First-principles data

[revTPSS] Pb₂MnO₄ in P4̄2₁c: lattice constant a = 12.816 Å, lattice constant c = 5.140 Å [experiment: a = 12.773, c = 5.142 Å (diffraction)]
[DD-RSH-CAM with spin-orbit coupling] Bi₃(TeO₆)(BO₃) in P6₃, using the r²SCAN-relaxed structure: theoretical band gap = 4.43 eV
[r2SCANh] wurtzite ZnO in P6₃mc: static dielectric constant = 8.4 [experiment: static permittivity = 8.5 (300 K)]
[BEEF-vdW] scheelite-type ZrGeO₄: lattice constant a = 4.921 Å, lattice constant c = 10.753 Å [experiment: a = 4.866, c = 10.55 Å (X-ray diffraction)]
[optB88-vdW] honeycomb Na₂IrO₃: theoretical band gap = 0.00 eV [experiment: optical gap = 0.34 eV (onset of Mott gap, approximate)]
[revPBE] AlH₃ in R3̄c: volume = 9.2 Å³ per atom [experiment: AlH3 (Pnnm): volume = 9.52 Å³/atom (293 K, diffraction)]
[HSE06] Re₄Si₇ in Cm: volume = 13.6 Å³ per atom
[r2SCANh] L12 Ni₃Al: formation energy = -0.45 eV per atom [experiment: formation enthalpy = -160 kJ/mol (give or take 0.017, at room temperature, by solution calorimetry)]